orthorhombic lithium iron zinc arsenide LiFe₂ZnAs₂ in #51, under biaxial strain of +1% in the (001) plane by LDA → density of states within about 0.4 eV of the Fermi level 0.563 states/eV per atom
monoclinic tantalum tungsten sulfide TaW₃S₈ in #8 by r2SCAN+rVV10 (remark: doubtful) → density of states within about 0.4 eV of the Fermi level 0.217 states/eV per atom
rhombohedral Ge₄S₃Te in #166 by PET-OMAD-S (machine-learned potential) → formation energy -0.21 eV/atom
Zr2Nb4C3N3 in P3m1, +2.4% biaxial strain in the (10-10) plane, other dimensions held by PBE → mean distance to the nearest neighbour 2.242 Å, shortest distance from Zr to its first shell of neighbours 2.258 Å, longest distance from Zr to its first shell of neighbours 2.412 Å
Al6MoO12 in R-3 by PET-OMat-S+D3(BJ) (machine-learned potential) → bulk modulus 224 GPa
W₃S₄Se₂, two-dimensional crystal, under an in-plane biaxial strain of +3% by PW91 (remark: doubtful) → electron affinity 3.93 eV
rhombohedral Tl₃SbTe₃ in #160, under +4.5% shear between [11̄00] and [0001] by PBE → hole mass (harmonic mean over directions) 0.418 m_e, energy relative to the unstrained cell 0.658 meV/atom, shear stress 0.155 GPa
Na in Im-3m by PBEsol+SOC → density of states within about 0.2 eV of the Fermi level 0.452 states/eV per atom, mean Fermi velocity 10.74 10⁵ m/s, shear modulus (Hill average) 2.77 GPa, Young's modulus (Hill average) 7.45 GPa, elastic constant C11 8.89 GPa, elastic constant C12 7.52 GPa; vs measured: shear modulus = 2.53 GPa, Young's modulus = 6.79 GPa (bcc), C11 = 7.59 GPa (bcc), C12 = 6.3 GPa